DFT results

- ZrTiSi2O8 in P1: PW91 (remark: doubtful: it includes the strain energy of another functional's geometry) energy of mixing from TiSiO4 and ZrSiO4 in the C2 structure 2.159 meV/atom
- Ra, thin film exposing the (110) face, ≈11 Å thick, Ra → Mo substitution at the outermost Ra sites: rev-vdW-DF2 net magnetic moment 3.32 μB/atom
- LiFeP in P4/nmm, Cu substituting for Fe, 1 in 8: vdW-DF density of states within about 0.4 eV of the Fermi level 0.404 states/eV per atom
- cubic ordered Sr0.5Ca0.5TiO3 in Fm-3m: DFT-PBEsol shear modulus (Hill average) 114.8 GPa, Young's modulus (Hill average) 286.1 GPa
- monoclinic ordered Ge0.375Si0.625 in Pm, arsenic replacing silicon (As_Si) (site 1 of 5), 5% As-doped: DFT-PBEsol lattice constant a 6.770 Å, lattice constant b 3.915 Å, lattice constant c 6.762 Å, mean distance from the doped site to its 4 nearest neighbours 2.468 Å, change in volume per atom 0.288 %
- Ti2VFe3 in P-3m1: WC (remark: doubtful) density of states within about 0.4 eV of the Fermi level 0.786 states/eV per atom, spin polarisation near the Fermi level 28.37 %
- orthorhombic TiVO4 in Cmmm, (100) surface, 9.7 Å thin film: DFT-PBEsol density of states within about 0.2 eV of the Fermi level 0.347 states/eV per atom, spin polarisation near the Fermi level 91.79 %, largest spin moment on one atom 0.975 μB
- tetragonal ordered InP0.4As0.4Sb0.2 in I-4m2, (100) surface, 8.6 Å thin film: DFT-PBEsol mean distance to the nearest neighbour 2.590 Å, distance between the film's outermost nuclei 7.829 Å, shortest distance between two atoms 2.512 Å
- BiSb5Te9 in Cm, sheet, 2 layers: HSEsol electron affinity 4.44 eV
- SnSi3 in Pmma, (100) surface, 6.0 Å film, hydrogen-capped: DFT-PBE ionization energy 4.65 eV
- θ-Al2Cu in I4/mcm, gallium replacing aluminum (Ga_Al), 1 in every 16 substituted: MACE-MPA-0 (machine-learned potential) substitution energy 0.11 eV
- 2H-CuScO2 in P63/mmc, (11-20) surface, 4.9 Å thin film: DFT-PBE electron affinity 2.21 eV
- alpha-SnO in P4/nmm, 2D sheet, 4 layers thick: DFT (LDA) electron affinity 4.17 eV; vs observed: SnO (P4/nmm): electron affinity 3.8 eV (printed film about 4 nm thick, UPS)
- InAs, thin film exposing the (110) face, ≈13 Å thick, As → Sb substitution at the outermost As sites: DFT-PBE mean distance to the nearest neighbour 2.682 Å, height between the outermost atoms 11.98 Å, distance from a replaced site to the nearest atom of the rest of the film 2.797 Å
- cubic Fe in Fm-3m, (001) surface, 8.5 Å thin film: DFT-PBEsol (remark: doubtful) density of states within about 0.2 eV of the Fermi level 2.261 states/eV per atom
- cubic ordered K0.25Na0.75I in Pm-3m, sulfur replacing iodine (S_I) (next to 6 Na), 1 in every 16 substituted: DFT (LDA) net spin moment of the cell 0.996 μB, largest spin moment on one atom 0.326 μB
- HfTi2TaNb2N6 in Pmm2: DFT (LDA) (remark: doubtful: it includes the strain energy of another functional's geometry) formation energy -1.73 eV/atom
- monoclinic ordered Hf0.25Ti0.5Zr0.25S2 in P2/m, neutral sulfur vacancy (V_S) (next to 2 Hf and 1 Ti), 24-atom supercell, elemental reference states: PBE+D3(BJ) formation energy 3.56 eV
- rhombohedral BiRuO3 in R3c, cadmium replacing bismuth (Cd_Bi), 1 in every 6 substituted: SevenNet-l3i5 (machine-learned potential) substitution energy -0.01 eV
- 2H beta-GaSe, 2D sheet, number of layers: 1: r2SCAN+D3(BJ) (remark: doubtful: it includes the strain energy of another functional's geometry) formation energy -0.64 eV/atom
- orthorhombic PdNiGe2 in Pmn21, (100) surface, 5.3 Å thin film: DFT-PBEsol density of states within about 0.2 eV of the Fermi level 0.443 states/eV per atom
- orthorhombic GdYGe2 in Amm2, (010) surface, 4.3 Å thin film: LDA+U net magnetic moment 1.96 μB/atom
- orthorhombic Sr2CuO3 in Immm, (001) surface, 12.7 Å thin film: DFT-PBE surface energy 0.59 J/m2
- pyrochlore-type La2Zr2O7: DFT-PBE lattice constant a 10.86 Å; vs observed: a = 10.795 Å (powder XRD at ambient conditions)